| crystal | symmetry | case | functional | remark | result | measured |
|---|---|---|---|---|---|---|
| orthorhombic BiIn$_3$Pd$_2$ | Fmm2, no. 42 | - | DFT-HSE06 | - | calculated band gap 0.00 eV | - |
| α-quartz silicon(IV) oxide | - | shear strain of +3% between the [0001] and [11-20] directions | DFT-HSE06 | - | mean distance to the nearest neighbour 1.608 Å; shortest distance from Si to its first shell of neighbours 1.604 Å; longest distance from Si to its first shell of neighbours 1.616 Å | - |
| tetragonal FePd$_2$Ni | P4/mmm, no. 123 | biaxially strained by -1% in the (001) plane | HSE03 | - | density of states within about 0.2 eV of the Fermi level 0.488 states/eV per atom; spin polarisation near the Fermi level -54.18 %; largest spin moment on one atom 3.689 μB | - |
| half-Heusler PbAuDy | - | - | DFT-r2SCAN | - | volume 26.6 Å³/atom | volume = 25.38 Å³/atom (diffraction) |
| orthorhombic Co$_4$Zr$_3$Ta | Pmmm, no. 47 | - | DFT (LDA) | - | net moment 0.00 μB/atom | - |
| monoclinic ScYO$_4$ | Cm, no. 8 | biaxially strained by +1% in the (001) plane | DD-r2SCANH | - | calculated band gap 6.17 eV | - |
| trigonal AlCu$_9$NiRu | P3m1, no. 156 | - | DFT-HSE06 | doubtful: it includes the strain energy of another functional's geometry | energy of formation 0.10 eV/atom | - |
| CoGe4 | P3121 | - | DFT-r2SCAN | - | bulk modulus 102 GPa | - |
| hexagonal CuCo$_3$LuC | P6/mmm, no. 191 | +1.6% strain along [0001], no Poisson relaxation | DFT-r2SCAN | - | mean distance to the nearest neighbour 2.178 Å; shortest distance from Lu to its first shell of neighbours 2.796 Å; longest distance from Lu to its first shell of neighbours 3.361 Å | - |
| monoclinic AuBr$_3$ (auric bromide) | P2$_1$/c, no. 14 | - | HSE06+D3(BJ) | doubtful: it includes the strain energy of another functional's geometry | energy of formation -0.29 eV/atom | formation enthalpy = -53.26 kJ/mol (298 K) |
| Mo3S4Se2 | Cm | at 4 GPa | GFN1-xTB (tight binding) | - | volume 17.2 Å³/atom | - |
| monoclinic AgMoCa$_2$O$_6$ | C2/m, no. 12 | - | DFT-r2SCAN | - | mean distance from the Ca site to its 12 nearest neighbours 2.857 Å | - |
| monoclinic Zr$_7$LaSi$_8$ | Cm, no. 8 | - | DFT-PBEsol | - | energy of formation -0.92 eV/atom | - |
| monoclinic Al$_3$Se$_2$S | C2/c, no. 15 | - | DFT-PBEsol | - | energy of formation -0.48 eV/atom | - |
| orthorhombic Ga$_4$CO$_4$ | Cmc2$_1$, no. 36 | - | SevenNet-l3i5 (machine-learned potential) | - | shear modulus (Hill average) 44.21 GPa; Young's modulus (Hill average) 116.2 GPa; Poisson's ratio (Hill average) 0.314; longitudinal speed of sound in a polycrystal 5.934 km/s; transverse speed of sound in a polycrystal 3.092 km/s; elastic Debye temperature 425.8 K | - |
| monoclinic LiSeAsS | Cm, no. 8 | biaxially strained by +1% in the (100) plane | DFT (LDA) | - | onset of strong absorption (10 per μm) 0.554 eV; reflectance at 589 nm 50.98 %; refractive index at 589 nm 2.511; extinction coefficient at 589 nm 2.857; refractive index at 193 nm 2.028; extinction coefficient at 193 nm 1.807 | - |
| orthorhombic CF$_4$ (perfluoromethane) | Cmc2$_1$, no. 36 | - | rev-vdW-DF2 | doubtful | hole mass (harmonic mean over directions) 8.104 m_e | - |
| bismuthinite (bismuth sulphide) | Pnma, no. 62 | - | rev-vdW-DF2 | - | volume 25.0 Å³/atom | volume = 25.36 Å³/atom (diffraction) |
| rhombohedral MoV$_2$TaO$_6$ | R3, no. 146 | biaxially strained by -0.8% in the (0001) plane | DFT-r2SCAN | doubtful | density of states within about 0.2 eV of the Fermi level 0.416 states/eV per atom; spin polarisation near the Fermi level 99.98 %; largest spin moment on one atom 1.939 μB; energy relative to the unstrained cell -15.35 meV/atom; mean in-plane stress, positive in tension -2.045 GPa | - |
| monoclinic GaCuSTe | Cc, no. 9 | - | DFT-PBEsol | - | bulk modulus 69 GPa | - |
| hexagonal MoCr$_4$N$_3$ | P6$_3$/mmc, no. 194 | - | DFT-PBEsol | - | volume 9.7 Å³/atom | - |
| Pb3ZnSe3Te | Pmm2 | - | MACE-MPA-0 (machine-learned potential) | - | energy of formation -0.39 eV/atom | - |
| NbCr3CN3 | P3m1 | - | DFT-HSE06 | - | density of states within about 0.2 eV of the Fermi level 0.223 states/eV per atom | - |
| tetragonal Cu$_3$Nb$_5$ | P4/mmm, no. 123 | in the unit cell of Zr$_5$Cu$_3$ | BEEF-vdW | - | density of states within about 0.2 eV of the Fermi level 1.475 states/eV per atom | - |